DFT results

- TeZn (F-43m): r2SCAN meta-GGA rigidity modulus μ of the isotropic aggregate 25.2 GPa, Young's modulus of a randomly oriented polycrystal 64.7 GPa, isotropic transverse contraction ratio 0.282, elastic tensor component C11 71.4 GPa, elastic tensor component C12 38.6 GPa, elastic tensor component C13 38.6 GPa [lab value: shear modulus 23 GPa (polycrystal, 298 K), Young's modulus 60 GPa (polycrystal, 298 K), Poisson's ratio 0.31, C11 71.3 GPa (300 K), C12 40.7 GPa (300 K)]
- B1 HLi: vdW-DF2 rigidity modulus μ of the isotropic aggregate 38.3 GPa, Young's modulus of a randomly oriented polycrystal 84.0 GPa, isotropic transverse contraction ratio 0.0952, elastic tensor component C11 66.2 GPa, elastic tensor component C12 18.7 GPa, elastic tensor component C13 18.7 GPa [lab value: shear modulus 35.6 GPa (polycrystal, 298 K, 7Li isotope, ultrasound), Young's modulus 78.1 GPa (polycrystal, 298 K, 6Li isotope, ultrasound), Poisson's ratio 0.08 (polycrystal, 298 K, 7Li isotope, ultrasound), C11 67.2 GPa (298 K, adiabatic, 7Li isotope), C12 14.93 GPa (single crystal, 298 K, 7Li isotope, adiabatic)]
- bcc Ba: MS2 rigidity modulus μ of the isotropic aggregate 5.81 GPa, Young's modulus of a randomly oriented polycrystal 14.2 GPa, isotropic transverse contraction ratio 0.218, elastic tensor component C11 11.7 GPa, elastic tensor component C12 6.7 GPa, elastic tensor component C13 6.7 GPa [lab value: shear modulus 4.9 GPa (bcc), Young's modulus 12.7 GPa (293 K, low reliability), Poisson's ratio 0.28 (bcc, polycrystal, derived from measured elastic moduli), C11 12.6 GPa (single crystal), C12 8 GPa (single crystal)]
- A15 Mo3Si: r2SCAN+D3 rigidity modulus μ of the isotropic aggregate 146 GPa, Young's modulus of a randomly oriented polycrystal 372 GPa, isotropic transverse contraction ratio 0.274, elastic tensor component C11 518 GPa, elastic tensor component C12 152 GPa, elastic tensor component C13 152 GPa [lab value: Young's modulus 295 GPa (A15), C11 505 GPa (single crystal, nanoindentation)]
- Bi4O12Si3 (I-43d): r2SCAN+D4 rigidity modulus μ of the isotropic aggregate 57.4 GPa, Young's modulus of a randomly oriented polycrystal 135 GPa, isotropic transverse contraction ratio 0.179, elastic tensor component C11 152 GPa, elastic tensor component C12 29.0 GPa, elastic tensor component C13 29.0 GPa
- rock salt FNa (Fm-3m): r2SCAN meta-GGA rigidity modulus μ of the isotropic aggregate 36.5 GPa, Young's modulus of a randomly oriented polycrystal 89.8 GPa, isotropic transverse contraction ratio 0.231, elastic tensor component C11 122 GPa, elastic tensor component C12 22.2 GPa, elastic tensor component C13 22.2 GPa [lab value: shear modulus 30.7 GPa, Young's modulus 76.99 GPa (NaCl structure, polycrystal, 298 K, Voigt-Reuss-Hill average of single-crystal constants, from single-crystal elastic constants), Poisson's ratio 0.24, C11 97 GPa (cubic, single crystal, 298 K), C12 24.3 GPa (villiaumite, single crystal, 298 K)]
- CsCl-type CdTm: r2SCAN+rVV10 rigidity modulus μ of the isotropic aggregate 34.0 GPa, Young's modulus of a randomly oriented polycrystal 87.6 GPa, isotropic transverse contraction ratio 0.290, elastic tensor component C11 92.1 GPa, elastic tensor component C12 58.4 GPa, elastic tensor component C13 58.4 GPa
- AlNTi2 (P63/mmc): optB86b-vdW rigidity modulus μ of the isotropic aggregate 121 GPa, Young's modulus of a randomly oriented polycrystal 291 GPa, isotropic transverse contraction ratio 0.199, elastic tensor component C11 319 GPa, elastic tensor component C12 70.9 GPa, elastic tensor component C13 94.3 GPa [lab value: shear modulus 120 GPa (211 MAX phase), Young's modulus 277 GPa (211 MAX phase), Poisson's ratio 0.18 (MAX phase, hexagonal)]
- schreibersite (Fe3P): RPBE rigidity modulus μ of the isotropic aggregate 63.1 GPa, Young's modulus of a randomly oriented polycrystal 167 GPa, isotropic transverse contraction ratio 0.326, elastic tensor component C11 208 GPa, elastic tensor component C12 146 GPa, elastic tensor component C13 120 GPa
- cubic Cl3MnTl: vdW-DF3-opt2 rigidity modulus μ of the isotropic aggregate 19.2 GPa, Young's modulus of a randomly oriented polycrystal 49.6 GPa, isotropic transverse contraction ratio 0.292, elastic tensor component C11 67.8 GPa, elastic tensor component C12 25.7 GPa, elastic tensor component C13 25.7 GPa
- hübnerite (MnO4W): DFT-LDA rigidity modulus μ of the isotropic aggregate 71.2 GPa, Young's modulus of a randomly oriented polycrystal 184 GPa, isotropic transverse contraction ratio 0.294, elastic tensor component C11 206 GPa, elastic tensor component C12 102 GPa, elastic tensor component C13 111 GPa
- Br3CsMn (P63/mmc): DFT-LDA rigidity modulus μ of the isotropic aggregate 10.4 GPa, Young's modulus of a randomly oriented polycrystal 26.9 GPa, isotropic transverse contraction ratio 0.296, elastic tensor component C11 39.4 GPa, elastic tensor component C12 14.8 GPa, elastic tensor component C13 10.3 GPa
- scheelite GeO4Zr: DFT (PBE) rigidity modulus μ of the isotropic aggregate 83.6 GPa, Young's modulus of a randomly oriented polycrystal 220 GPa, isotropic transverse contraction ratio 0.318, elastic tensor component C11 380 GPa, elastic tensor component C12 161 GPa, elastic tensor component C13 123 GPa
- delafossite CoO2Pd: PBE+D3 rigidity modulus μ of the isotropic aggregate 87.8 GPa, Young's modulus of a randomly oriented polycrystal 232 GPa, isotropic transverse contraction ratio 0.320, elastic tensor component C11 321 GPa, elastic tensor component C12 125 GPa, elastic tensor component C13 140 GPa
- B3HLiNaO8Si (P21/c): PBE0 rigidity modulus μ of the isotropic aggregate 37.4 GPa, Young's modulus of a randomly oriented polycrystal 91.8 GPa, isotropic transverse contraction ratio 0.226, elastic tensor component C11 124 GPa, elastic tensor component C12 25.6 GPa, elastic tensor component C13 9.6 GPa
- AlCTa2 MAX phase: r2SCAN meta-GGA rigidity modulus μ of the isotropic aggregate 129 GPa, Young's modulus of a randomly oriented polycrystal 321 GPa, isotropic transverse contraction ratio 0.243, elastic tensor component C11 359 GPa, elastic tensor component C12 134 GPa, elastic tensor component C13 134 GPa [lab value: shear modulus 121 GPa (polycrystal, experiment), Young's modulus 292 GPa (211 MAX phase), Poisson's ratio 0.2 (211 MAX phase)]
- ZrW2O8 (P213): r2SCAN+D4 rigidity modulus μ of the isotropic aggregate 31.9 GPa, Young's modulus of a randomly oriented polycrystal 86.4 GPa, isotropic transverse contraction ratio 0.356, elastic tensor component C11 155 GPa, elastic tensor component C12 72.1 GPa, elastic tensor component C13 72.1 GPa [lab value: C11 128.4 GPa (alpha, cubic, 300 K, resonant ultrasound), C12 75.5 GPa (0 K, resonant ultrasound)]
- L12 NbRh3: rVV10 rigidity modulus μ of the isotropic aggregate 141 GPa, Young's modulus of a randomly oriented polycrystal 355 GPa, isotropic transverse contraction ratio 0.255, elastic tensor component C11 380 GPa, elastic tensor component C12 172 GPa, elastic tensor component C13 172 GPa
- NaCl-type ILi: r2SCAN meta-GGA rigidity modulus μ of the isotropic aggregate 13.6 GPa, Young's modulus of a randomly oriented polycrystal 33.5 GPa, isotropic transverse contraction ratio 0.232, elastic tensor component C11 35.7 GPa, elastic tensor component C12 13.5 GPa, elastic tensor component C13 13.5 GPa [lab value: shear modulus 10.89 GPa (NaCl structure, polycrystal, 298 K, Voigt-Reuss-Hill average of single-crystal constants, from single-crystal elastic constants), Young's modulus 27.45 GPa (NaCl structure, polycrystal, 298 K, Voigt-Reuss-Hill average of single-crystal constants, from single-crystal elastic constants), Poisson's ratio 0.261 (rock salt, single crystal, 295 K, Hill average of single-crystal constants, ultrasonic pulse), C11 28.5 GPa (300 K), C12 14 GPa (rock salt, single crystal)]
- cubic Mg2Sn: vdW-DF-cx rigidity modulus μ of the isotropic aggregate 30.7 GPa, Young's modulus of a randomly oriented polycrystal 74.2 GPa, isotropic transverse contraction ratio 0.209, elastic tensor component C11 77.7 GPa, elastic tensor component C12 25.0 GPa, elastic tensor component C13 25.0 GPa [lab value: shear modulus 34.2 GPa (Voigt average from measured stiffnesses), C11 82.4 GPa (300 K), C12 20.8 GPa (sound velocities)]
- CoFe2O4 (Imma): DFT (PBE) rigidity modulus μ of the isotropic aggregate 57.3 GPa, Young's modulus of a randomly oriented polycrystal 155 GPa, isotropic transverse contraction ratio 0.349 [lab value: CoFe2O4 (Fd-3m): Poisson's ratio 0.307 (polycrystal, 95% dense, ultrasonic longitudinal and transverse speeds)]
- hexagonal CrH (P63/mmc): revPBE rigidity modulus μ of the isotropic aggregate 155 GPa, Young's modulus of a randomly oriented polycrystal 382 GPa, isotropic transverse contraction ratio 0.234, elastic tensor component C11 419 GPa, elastic tensor component C12 160 GPa, elastic tensor component C13 135 GPa
- β-brass (CuZn) (Pm-3m): AM05 rigidity modulus μ of the isotropic aggregate 38.8 GPa, Young's modulus of a randomly oriented polycrystal 106 GPa, isotropic transverse contraction ratio 0.370, elastic tensor component C11 145 GPa, elastic tensor component C12 132 GPa, elastic tensor component C13 132 GPa [lab value: shear modulus 36.9 GPa (298 K, Hill average of single-crystal elastic constants, ultrasonic), Poisson's ratio 0.356 (298 K, adiabatic, Hill average of single-crystal elastic constants, ultrasonic), C11 127.9 GPa (beta-brass, single crystal, 298 K, ultrasonic pulsing), C12 110 GPa (B2, single crystal, 298 K); CuZn (bcc): Young's modulus 98.067 GPa (polycrystal)]
- B27 BFe: AM05 rigidity modulus μ of the isotropic aggregate 145 GPa, Young's modulus of a randomly oriented polycrystal 378 GPa, isotropic transverse contraction ratio 0.304, elastic tensor component C11 402 GPa, elastic tensor component C12 299 GPa, elastic tensor component C13 205 GPa [lab value: Young's modulus 343 GPa (298 K), Poisson's ratio 0.15]